crystal  space group  case  functional  remark  result  measured
rhombohedral Ga₂Li₅  No. 166  -  GGA-PBE  -  volume 15.8 Å³/atom  -
hexagonal BHfNbSn  No. 187  -  r²SCAN  -  magnetic moment 0.00 μB/atom  -
orthorhombic PdSn₄  No. 68  compare: mixture  RPBE against the same mixture  -  energy in RPBE above the mixture of its competing phases 15 meV per atom  -
ReTeS  F-43m  -  r²SCAN+rVV10  -  bulk modulus 86 GPa  -
orthorhombic BF₄K  No. 40  -  GGA-PBE  -  density 2.07 g/cm³; energy above competing phases 8 meV/atom; cohesive energy 4.98 eV/atom  BF4K (Pnma): density 2.55 g/cm³ (298 K)
cubic AgBa₂NbO₆  No. 225  -  r²SCAN  -  formation energy -2.39 eV/atom  -
tetragonal CuF₃Tl  No. 123  -  r²SCAN  -  density 7.80 g/cm³; energy above competing phases 36 meV/atom; cohesive energy 3.60 eV/atom  -
triclinic AuBiF₈  No. 2  -  r²SCAN+D4  -  volume 16.2 Å³/atom  -
Li13Cr5O18  Fdd2  -  r²SCAN+U+rVV10  the magnetic order is undecided  largest atomic moment 1.68 μB; magnetisation 0.20 T; lead of parallel spins over the best other order -0.8 meV per magnetic atom  -
orthorhombic BaCeO₃  No. 74  -  HSE  -  calculated band gap 4.12 eV  BaCeO3 (Pnma): optical gap 4.1 eV (at an unstated temperature, by optical absorption spectroscopy)
double perovskite Ca₂CrO₆Os  -  -  GGA-PBE  -  largest atomic moment 2.02 μB; magnetisation 0.00 T  -
CoZrN  P4/nmm  -  r²SCAN  -  density 7.52 g/cm³; cohesive energy 6.30 eV/atom; states at Fermi level 0.34 per eV per atom  -
rhombohedral Cd₂LuNbO₆  No. 146  -  HSE  -  calculated least direct gap 4.71 eV; density 7.42 g/cm³; energy above competing phases 27 meV/atom  -
tetragonal Na₂O₇SrTa₂  No. 139  -  r²SCAN+rVV10  -  shear modulus 74 GPa; Young's modulus 189 GPa  -
orthorhombic AlLi₃N₂  No. 72  -  r²SCAN  -  volume 9.2 Å³/atom  AlLi3N2 (Ia-3): volume 8.87 Å³/atom (diffraction)
tetragonal AgAlP₄Si₂  No. 121  -  r²SCAN+rVV10  -  magnetic moment 0.00 μB/atom  -